Simulation summary

Task: estimate the PBE0@PBE result for the (010) surface of alumotantite (aluminum tantalate) (11.4 Å film).
Answer: E_vac − E_CBM 2.66 eV

Q: What does r2SCAN give for a neutral Ti vacancy in ZrTiO4 (Pmc21) (24-atom cell)?
A: The net magnetic moment of the simulation cell (spin only) is 4 μ_B and the largest local magnetic moment (spin contribution) is 0.911 μ_B.

Task: estimate the MACE-MPA-0 (machine-learned potential) result for zinc-blende cadmium telluride (F-43m).
Answer: longitudinal sound speed in the polycrystalline material 3.000 km s⁻¹, transverse wave speed cT in a polycrystalline solid 1.477 km s⁻¹ and θD from elastic constants 148.4 K
Experiment gives CdTe (F-43m) a longitudinal speed of sound of 3.4 km/s (zincblende, 300 K), a transverse speed of sound of 1.7 km/s (zincblende, 300 K) and a Debye temperature of 158 K.

Q: What does PBEsol give for a sheet of W2MoReSe7S (remark: doubtful)?
A: The density of states N(E) averaged over approximately EF ± 0.4 eV is 0.360 states/eV per atom.

Task: estimate the PBE+D3(BJ) result for the (11-20) surface of CuPt-ordered Ga2PAs (R3m) (8.0 Å film).
Answer: E_vac − E_CBM 3.97 eV

Task: estimate the PBEsol result for a sheet of PtPdSe2S2 (remark: doubtful).
Answer: IP 5.71 eV

Task: estimate the LDA result for the (100) surface of α-cristobalite SiO2 (P41212) (7.5 Å film).
Answer: E_vac − E_CBM 2.89 eV
In the lab, SiO2 (phase not stated) shows an electron affinity of 0.9 eV.

Task: estimate the PBEsol result for half-Heusler ErNiSb (F-43m).
Answer: cell volume per atom 20.4 Å^3/atom
As measured, it has a volume of 20.55 Å³/atom (diffraction).